Sr2CaWN4 (Pmn21, orthorhombic), neutral vacant N site (Va_N) (site 1 of 3), 32-atom cell by r2SCAN (remark: doubtful: the result may have an error that comes from the set-up or the analysis) -> largest spin moment on one atom 0.036 μB
Y4ScS4 (I4/m) by PET-MAD-S 1.6 (machine-learned potential) -> formation energy -2.03 eV per atom
Y5Sc4Rh4(110) (I4/m, tetragonal), 8.3 Å film by HSE06 (remark: doubtful: it includes the strain energy of another functional's geometry) -> surface energy 1.17 J/m²
Ag10Au2AlSn3 (Pmm2, orthorhombic), close pair by r2SCAN -> density of states within about 0.4 eV of the Fermi level 0.269 states/eV per atom, interaction energy of the pair (negative for attraction) 0.111 eV
Zr2Ir6B(111) (Fm-3m, cubic), 18.6 Å film by HSEsol -> computed band gap 0.00 eV
MgCdZnSe3 (Imm2, orthorhombic) by RS-DDH -> computed widest gap near the Fermi level 2.670 eV, computed gap between filled and empty levels 2.670 eV
Ni6Zn2C(111) (Fm-3m, cubic), 4.2 Å film by r2SCAN+rVV10 -> work function 5.20 eV
La2AgCu4Ge3 (P-4m2), neutral Ge-on-Cu antisite (site 2 of 3), 30-atom cell, from the pure elements by PET-OMAD-S (machine-learned potential) -> formation energy -0.05 eV
CaLa2Pt2PdSn3 (Amm2, orthorhombic) by r2SCAN+SOC -> density of states within about 0.2 eV of the Fermi level 0.371 states/eV per atom
1T-titanium disulphide by optPBE-vdW -> volume 19.9 Å³ per atom; vs measured: volume 18.96 Å³/atom (diffraction)
Cs2CaI4 (I4/mmm), (100) surface, 9.1 Å film by HISS -> computed smallest direct gap 4.828 eV
MgCd3TeSe3 (R3m) by MACE-MPA-0+D3(BJ) (machine-learned potential) -> transverse speed of sound in a polycrystal 1.581 km/s, elastic Debye temperature 171.4 K
Mn3Pt12Ga (P4/mmm, tetragonal) by LDA -> density of states within about 0.4 eV of the Fermi level 0.779 states/eV per atom, spin polarisation near the Fermi level 31.36 %, largest spin moment on one atom 3.685 μB
NaH (Fm-3m), (001) surface, 9.6 Å film by HSE06@PBE -> ionization energy 4.91 eV
neptunia (NpO2) (Fm-3m, cubic), (110) surface plane, 3.8 Å film by PBEsol -> surface energy 1.12 J/m²
Sn3Ge4C (R3m, rhombohedral) by r2SCAN -> density 5.753 g/cm³, mean distance to the nearest neighbour 2.326 Å, lattice constant a 8.156 Å, lattice constant c 9.901 Å, mean distance from Ge to its 4 nearest neighbours 2.531 Å, mean distance from C to its 4 nearest neighbours 2.260 Å
melilite-type Be2Y2SiO7, neutral native Y interstitial (Y_i), 48-atom cell by PBEsol -> net spin moment of the cell 1 μB, largest spin moment on one atom 0.189 μB
silver mercuric iodide (Ag2HgI4) (I-42m, tetragonal) by RS-DDH -> computed widest gap near the Fermi level 2.795 eV, computed gap between filled and empty levels 2.795 eV; vs measured: Ag2HgI4 (I-4): band gap 2.45 eV (nanostructure, diffuse reflectance)
Hg5ZnS3Se3 (P3m1), I substituting for Se (site 1 of 3), 1 in 9 by GAM (remark: doubtful) -> substitution energy -0.24 eV
MgNiO3 (R-3, rhombohedral) by LDA+U -> volume 9.1 Å³ per atom
Sc3Zn2Ga (P-3m1, trigonal), substitutional Ti on the Sc site (Ti_Sc) (8-fold site), 1 in 18 by LDA (remark: doubtful: it includes the strain energy of another functional's geometry) -> substitution energy 0.49 eV
2H-niobium(IV) sulfide by optPBE-vdW -> density of states within about 0.4 eV of the Fermi level 0.724 states/eV per atom
NdNi2GeSb (P4/nmm, tetragonal) by PBEsol -> volume 17.5 Å³ per atom
LaCoPoO6(11-20) (P312, trigonal), 10.4 Å film by vdW-DF2 (remark: doubtful: it includes the strain energy of another functional's geometry) -> surface energy 0.80 J/m²